1. CrRu₁₂Ge₁₀As (space group P3): r²SCANh formation energy -0.3 eV/atom
2. SrPbPt₂O₆ (space group P2₁/m): r2SCAN meta-GGA formation energy -1.3 eV/atom
3. TaNi₆Be (space group Fm-3m): r2SCAN meta-GGA formation energy -0.2 eV/atom
4. β-NaFeO2-type CdGeN₂: r²SCAN+rVV10 formation energy -0.2 eV/atom
5. Cd₂Si₂SbAs₃ (space group P222₁): r²SCAN+rVV10 formation energy -0.1 eV/atom
6. MnTa(PO₄)₃ (space group R-3): r²SCAN+U formation energy -2.5 eV/atom
7. Ba3Pb6Te2Se7 (space group P-31m): r²SCAN+rVV10 formation energy -1.2 eV/atom
8. NaY2OF5 (space group I-4m2): r2SCAN meta-GGA formation energy -4.0 eV/atom
9. NaNbO₃ (space group Fd-3m): r2SCAN meta-GGA formation energy -2.6 eV/atom [measured: NaNbO3 (orthorhombic perovskite, Pbcm): formation enthalpy = -1299 kJ/mol (powder, 298 K, oxide melt solution calorimetry with thermochemical cycle)]
10. Cr₃Si₅B (space group C2): r2SCAN meta-GGA formation energy -0.1 eV/atom
11. BiSbO₃(SeO₄) (space group R-3): r²SCAN+rVV10 formation energy -1.2 eV/atom
12. Hg3(BF4)2F4 (space group P-3c1): HSE06+D3 formation energy -2.2 eV/atom
13. ScZr₃C₃ (space group P2/m): r²SCAN+rVV10 formation energy -0.9 eV/atom
14. RbNaCaLu₄O₈ (space group P2/c): r2SCAN meta-GGA formation energy -3.3 eV/atom
15. Pd15As2 (space group P-1), no spin: r2SCAN meta-GGA formation energy -0.2 eV/atom
16. Hf₃GaC₂ (space group R-3m): r2SCAN meta-GGA formation energy -0.9 eV/atom